Q: What does DFT (PBE) give for Sc2CoRuO6 (space group No. 12)?
A: The ⟨d_NN⟩ (Ru site, 6-fold coordination) is 2.018 angstrom.

Q: What does PET-OMAD-S (machine-learned potential) give for TaW3N4 (space group No. 38) (biaxially strained by +1% in the (001) plane)?
A: The volume is 10 Å³/atom.

Q: What does DFT (LDA) give for AlLuO3 (space group No. 156) (remark: doubtful)?
A: The reciprocal of the direction-averaged inverse hole effective mass is 3.748 m0.

Task: estimate the DFT (PBE) result for NaLaW2O8 (space group I-4) (+3% uniaxial strain along [001], other dimensions held).
Answer: conduction-band effective mass 1.78 m0

Q: What does DFT (PBEsol) give for Rb2NaBiF6 (space group P4/mmm) (on the lattice of Cs2NaBiF6)?
A: The frequency of the lowest Γ-point optical mode (negative values denote imaginary frequencies) is -75.11 cm^-1.

Task: estimate the DFT (PBEsol) result for PbTiO2Te (space group No. 107) (20 GPa).
Answer: volume 15 Å³/atom

Q: What does DFT (PBEsol) give for AgAlS2 (space group No. 156) (+2% [1-100] uniaxial strain)?
A: The conduction-band effective mass is 0.37 m0.

Task: estimate the DFT (PBE) result for Ta3SiC4 (space group No. 215).
Answer: D(E) averaged from about 0.2 eV below to about 0.2 eV above E_F 0.540 states/eV per atom

Q: What does DFT (PBEsol) give for ordered CuIn0.5Ga0.5O2 (space group No. 12)?
A: The crystal density is 6.382 g/cm^3, the mean nearest-neighbour distance is 1.892 angstrom, the cell parameter a is 11.60 angstrom, the unit-cell edge length b is 3.122 angstrom, the c is 5.459 angstrom and the lattice angle β of the conventional cell is 98.57 deg.

Q: What does DFT (PBE) give for Mn2CoFeGe2 (space group No. 187) (remark: doubtful: it includes the strain energy of another functional's geometry)?
A: The formation energy per atom is -0.1 eV per atom.

Q: What does DFT (r2SCAN) give for K2BiAsSnS6 (space group No. 143) (biaxially strained by +2% in the (0001) plane)?
A: The cell parameter a is 6.966 angstrom, the c is 7.322 angstrom, the crystal density is 3.633 g/cm^3, the mean nearest-neighbour distance is 2.582 angstrom, the min. As–1NN distance is 2.303 angstrom and the d_max from As to its first coordination shell is 2.303 angstrom.

Q: What does DFT (PBE) give for SnSi2CGe2 (space group No. 44)?
A: The volume is 20 Å³/atom.

Task: estimate the rSCAN result for MgAl2O4 (space group No. 139) (remark: doubtful: it includes the strain energy of another functional's geometry).
Answer: formation energy per atom -2.2 eV per atom
Experiment gives MgAl2O4 (spinel, Fd-3m) a formation enthalpy of -553.1 kcal/mol (298.15 K, equilibrium).

Task: estimate the r2SCAN+D3(BJ) result for Tl3AlGa2S3Se3 (space group Cm).
Answer: ⟨d_NN⟩ (Tl site, 4-fold coordination) 2.654 angstrom

Q: What does MACE-MPA-0 (machine-learned potential) give for In3PAsSb (space group No. 8) (biaxially strained by -2.4% in the (001) plane)?
A: The strain energy E_s is 7.514 meV/atom and the average of the two in-plane principal stresses (tension taken as positive) is -1.658 GPa.

Task: estimate the DFT (PBEsol) result for quartz (SiO2) (space group No. 154) (biaxially strained by +1% in the (0001) plane).
Answer: strain energy E_s 0.251 meV/atom and average of the two in-plane principal stresses (tension taken as positive) 0.722 GPa

Q: What does DFT (PBEsol) give for zincblende AlN (-1% [001] uniaxial strain)?
A: The calculated lowest direct bandgap is 3.910 eV.
In the lab, AlN (F-43m) shows a smallest direct gap of 5.93 eV (film, spectroscopic ellipsometry).

Q: What does DFT (PBE) give for an atomically thin sheet of ordered In0.75Ga0.25Se0.75S0.25 (remark: doubtful)?
A: The reciprocal of the direction-averaged inverse hole effective mass is 6.342 m0.

Q: What does PBEsol+SOC give for a sheet of TiSeTe (on the lattice of HfSeTe) (remark: doubtful)?
A: The D(E) averaged from about 0.2 eV below to about 0.2 eV above E_F is 0.288 states/eV per atom.

Task: estimate the r2SCAN+rVV10 result for AlBN2 (space group No. 38).
Answer: calculated lowest direct bandgap 3.688 eV

Q: What does DFT (PBE) give for RuCo2NiSi8 (space group No. 8)?
A: The formation energy per atom is -0.4 eV per atom.

Task: estimate the DFT (PBEsol) result for LaAg (space group No. 221).
Answer: volume 26 Å³/atom
Experimentally, it has a volume of 26.58 Å³/atom (diffraction).

Q: What does MACE-MPA-0 (machine-learned potential) give for CdZn2S2Te (space group Imm2)?
A: The volume is 25 Å³/atom.

Q: What does DFT (LDA) give for Pb5MgS4Se2 (space group No. 38) (remark: doubtful)?
A: The conduction-band effective mass is 0.19 m0.